{"formula": "Rh2CoSb", "sg": "I4/mmm", "measured": "saturation moment per atom = 0.65 μB (tetragonal D0_22 Heusler, single crystal, 2 K, magnetometry)", "xc": "r2SCAN", "net magnetization [μB/atom]": 0.55}
{"formula": "ZnBe3Se4", "sg": "I-42m", "xc": "r2SCAN+rVV10", "bulk modulus B [GPa]": 78}
{"formula": "(11-20) barium cyanamide surface", "sg": "R3c", "xc": "r2SCAN", "specific surface energy [J m⁻²]": 0.24}
{"formula": "Li2Cu2Mg2PH4Br9", "sg": "P1", "xc": "r2SCAN", "calculated density [g cm⁻³]": 3.31, "energy above the lowest-energy combination of other phases [meV/atom]": 41, "crystal binding energy relative to isolated atoms [eV atom⁻¹]": 2.92}
{"formula": "Cs13NaMgGe16", "sg": "P21/c", "xc": "r2SCAN", "E_form [eV atom⁻¹]": -0.31}
{"formula": "(211) IrPt6Ge surface", "sg": "Fm-3m", "xc": "r2SCAN", "vacuum work function [eV]": 5.19}
{"formula": "Li3MgTaO5", "sg": "P-1", "xc": "PBEsol", "calculated density [g cm⁻³]": 5.47, "energy above the lowest-energy combination of other phases [meV/atom]": -3}
{"formula": "(320) MgZn2Be3S6 surface", "sg": "Pna21", "xc": "r2SCAN", "specific surface energy [J m⁻²]": 0.55}
{"formula": "Ti2Ge2SbTe", "sg": "P4/nmm", "xc": "r2SCAN", "net magnetization [μB/atom]": 0.00}
{"formula": "TiFe2Co2Ni", "sg": "P4/nmm", "case": "(100) surface", "xc": "r2SCAN", "specific surface energy [J m⁻²]": 2.32}
{"formula": "LiTcP", "sg": "P4/nmm", "xc": "r2SCAN", "net magnetization [μB/atom]": 0.00}
{"formula": "ScOs4Si2", "sg": "P42/mnm", "xc": "r2SCAN", "net magnetization [μB/atom]": 0.00}
{"formula": "HfTi2N3", "sg": "Immm", "case": "(130) surface, slab: large", "xc": "r2SCAN", "adsorption energy of OH calculated with the r²SCAN functional [eV]": -1.88}
{"formula": "Bi3OTe3", "sg": "P63/m", "case": "neutral Bi vacancy, Bi-rich", "xc": "r2SCAN+rVV10", "formation energy [eV]": -0.15}
{"formula": "copper diselenite", "sg": "C2/c", "xc": "r2SCAN+U+rVV10", "E_form [eV atom⁻¹]": -0.85}
{"formula": "Sr3Se2Br2", "sg": "R-3m", "case": "Rb replacing Sr", "xc": "the study of a defect (r2SCAN+rVV10, against HSE06's band edges, with one trapped carrier's self-interaction removed)", "energy of formation of the defect with the Fermi energy at the gap centre, in the growth limit that favours it [eV]": 0.67}